DFT results

r2SCAN+D4 gives In2Se5 (P212121) a bulk modulus B0 of 17 GPa.
r2SCAN predicts that Mn11CoP23N (P1) has a bulk modulus B0 of 111 GPa.
r2SCAN+rVV10 gives Pt3Rh6Se16 (P-1) a bulk modulus B0 of 72 GPa.
r2SCAN predicts that tetragonal Cd₃SiAs₂S₂ (#115) has a bulk modulus B0 of 63 GPa.
r2SCAN+rVV10 predicts that triclinic CuMgF₆ (#2) has a bulk modulus B0 of 49 GPa.
r2SCAN predicts that cubic Sr₂As₇I (#198) has a bulk modulus B0 of 29 GPa.
r2SCAN+rVV10 predicts that Ni2GaSn (P21) has a bulk modulus B0 of 144 GPa.
r2SCAN predicts that trigonal Hf₂₅Pd₃Ge₁₂ (#162) has a bulk modulus B0 of 141 GPa.
r2SCAN predicts that orthorhombic AgInGeS₄ (#62) has a bulk modulus B0 of 62 GPa.
r2SCAN predicts that tetragonal SrScSbS (#129) has a bulk modulus B0 of 60 GPa.
PBEsol gives rock-salt SnSe (Fm-3m) a bulk modulus B0 of 56 GPa. As measured, SnSe (GeS-type orthorhombic (Phase I), Pnma) has a bulk modulus of 39.8 GPa (powder, 300 K, EOS fit to synchrotron XRD P-V data).
r2SCAN predicts that LiVO3 (Pnma) has a bulk modulus B0 of 57 GPa.
r2SCAN gives cubic MgSiF₆ (#225) a bulk modulus B0 of 95 GPa.
r2SCAN predicts that orthorhombic NiPt₂B (#62) has a bulk modulus B0 of 236 GPa.
r2SCAN predicts that rhombohedral CoNi (#166) has a bulk modulus B0 of 222 GPa.
r2SCAN gives tetragonal V₇Ru₅Pd₄ (#99) a bulk modulus B0 of 206 GPa.
r2SCAN gives cubic Ca₂HgGa (#225) a bulk modulus B0 of 42 GPa.
r2SCAN gives trigonal Sc₂ZrN₃ (#164) a bulk modulus B0 of 229 GPa.
r2SCAN gives tetragonal Cs₈Mg₃₂Sb₃As₂₁ (#123) a bulk modulus B0 of 29 GPa.
PBEsol predicts that ScW3B4 (Amm2) has a bulk modulus B0 of 299 GPa.
r2SCAN predicts that rhombohedral LaInN₂ (#166) has a bulk modulus B0 of 146 GPa.
r2SCAN+rVV10 gives monoclinic K₂S₁₁ (#5) a bulk modulus B0 of 14 GPa.
r2SCAN predicts that tetragonal CaAu₄ZnIn (#119) has a bulk modulus B0 of 100 GPa.
r2SCAN gives triclinic ZnAl₃GeN₅ (#1) a bulk modulus B0 of 201 GPa.
r2SCAN predicts that rhombohedral RbHf₄N₅ (#160) has a bulk modulus B0 of 177 GPa.
r2SCAN+rVV10 predicts that rhombohedral Pd₅Pt₃As₁₆ (#148) has a bulk modulus B0 of 139 GPa.
r2SCAN predicts that monoclinic CaGeSiO₅ (#15) has a bulk modulus B0 of 157 GPa.
r2SCAN+rVV10 predicts that trigonal Sr₃Bi₈CdO₂₄ (#162) has a bulk modulus B0 of 91 GPa.
r2SCAN+U predicts that trigonal Ca₄NdV₃O₁₃ (#147) has a bulk modulus B0 of 75 GPa.
r2SCAN gives rhombohedral Sc₄Ti₉C₁₁ (#166) a bulk modulus B0 of 164 GPa.
r2SCAN predicts that rhombohedral Cu₂SnP (#166) has a bulk modulus B0 of 71 GPa.
r2SCAN+U predicts that triclinic CuCo₇(TeO₄)(SO₄)₇ (#1) has a bulk modulus B0 of 76 GPa.